Simulation summary

When tetragonal Sb₂InSn (P4/mmm, tetragonal) (biaxially strained by -2% in the (001) plane) is calculated with HSE06, the mean in-plane stress, positive in tension is -3.744 GPa.

We ran HSE06 on tetragonal MgIr₂Ga₂ (P4/mbm, tetragonal) (under 3 GPa) and found that its density of states within about 0.2 eV of the Fermi level is 0.193 states/eV per atom.

When monoclinic C₆HF₅O (Cc, monoclinic) (-2% [100] uniaxial strain) is calculated with PBEsol+D3(BJ), the calculated band gap is 2.77 eV.

Experiment gives Cu3Au (Pm-3m) a bulk modulus of 152 GPa. When L12 Cu₃Au is calculated with SevenNet-0 (machine-learned potential), the bulk modulus is 141 GPa.

When trigonal Cs₂FeF₆ (P3̄m1, trigonal) (FM) is calculated with HSE06, the largest spin moment on one atom is 3.637 μB.

Experiment gives SrBi2O4 (C2/m) a = 19.301, b = 4.356, c = 6.105 Å (X-ray powder diffraction, on the paper's own axes). Experiment gives SrBi2O4 (C2/m) at ambient pressure a density of 7.392 g/cm³ (from XRD lattice parameters). When monoclinic SrBi₂O₄ (C2/m, monoclinic) (under 2 GPa) is calculated with r2SCAN+D3(BJ), the lattice constant a is 18.86 Å, the lattice constant b is 4.311 Å, the lattice constant c is 5.820 Å, the density is 8.000 g/cm³, the mean distance to the nearest neighbour is 2.131 Å and the shortest distance from O to its first shell of neighbours is 2.012 Å.

We ran PBEsol on cubic Cs₂CrBr₆ (Fm3̄m, cubic) and found that its density of states within about 0.2 eV of the Fermi level is 1.174 states/eV per atom, its spin polarisation near the Fermi level is 67.59 % and its largest spin moment on one atom is 2.195 μB.

We ran rSCAN on cubic Ta₂MoMn (Fm3̄m, cubic) and found that its volume is 15.4 Å³/atom.

We ran LAK on orthorhombic ordered NaIn₀.₅Ga₀.₅S₂ (Amm2, orthorhombic) (remark: doubtful) and found that its hole mass (harmonic mean over directions) is 1.736 m_e.

When HgZn2S2Se (R3m) is calculated with Stillinger-Weber (force field), the volume is 22.3 Å³/atom.

In experiments on Fe (Im-3m), the volume is 11.76 Å³/atom (298 K, diffraction). When hcp Fe is calculated with PBEsol, the volume is 9.8 Å³/atom.

We ran N12-SX on triclinic C₂ClNO (P1̄, triclinic) (under 1 GPa) (remark: doubtful) and found that its hole mass (harmonic mean over directions) is 5.021 m_e.

When Y₂C electride (R3̄m, rhombohedral) (biaxially strained by +1.5% in the (101̄0) plane, cell otherwise fixed) is calculated with SevenNet-l3i5 (machine-learned potential), the energy relative to the unstrained cell is 4.537 meV/atom and the mean in-plane stress, positive in tension is 2.010 GPa.

We ran SevenNet-l3i5 (machine-learned potential) on tetragonal Co₇CuN₂ (P4/mmm, tetragonal) and found that its formation energy is -0.03 eV/atom.

When monoclinic Sr₂SnH₈ (C2/m, monoclinic) is calculated with optB88-vdW (remark: doubtful: it includes the strain energy of another functional's geometry), the formation energy is -0.28 eV/atom.

When monoclinic KLiTeBr₄Cl₂ (C2, monoclinic) is calculated with HSE06, the calculated smallest direct gap is 3.401 eV.

We ran MACE-MPA-0 (machine-learned potential) on orthorhombic K₂TlPO₄ (Imm2, orthorhombic) (biaxially strained by -1.5% in the (001) plane) and found that its volume is 17.8 Å³/atom.

We ran MACE-MPA-0 (machine-learned potential) on tetragonal Ti₃PtAu₂ (P4/mmm, tetragonal) and found that its formation energy is -0.49 eV/atom.

When IrTeBr (Pmmn) is calculated with r2SCAN+D3(BJ), the volume is 25.4 Å³/atom.

We ran MACE-MPA-0 (machine-learned potential) on trigonal CoCu₃Al₆ (P3m1, trigonal) (-1.5% [11̄00] uniaxial strain, lateral dimensions fixed) and found that its energy relative to the unstrained cell is 2.222 meV/atom and its uniaxial stress, positive in tension is -3.368 GPa.

When Y4C3 (R-3m) (at 4 GPa) is calculated with r2SCAN, the density of states within about 0.2 eV of the Fermi level is 0.587 states/eV per atom.

We ran r2SCAN on Ag5Al (Cmmm) and found that its density is 9.287 g/cm³, its mean distance to the nearest neighbour is 2.837 Å, its lattice constant a is 4.064 Å, its lattice constant b is 12.10 Å, its lattice constant c is 4.120 Å and its mean distance from the Ag site to its 12 nearest neighbours is 2.883 Å.

We ran PET-OMat-S (machine-learned potential) on orthorhombic Fe₃Co₃PdNi₅ (Pmm2, orthorhombic) and found that its lowest optical phonon at the zone centre (negative if imaginary) is 102.5 cm⁻¹.

When NaLiBeGeSe4 (I-4) (+0.5% uniaxial strain along [001]) is calculated with HSE06, the mean electron effective mass is 0.67 m_e.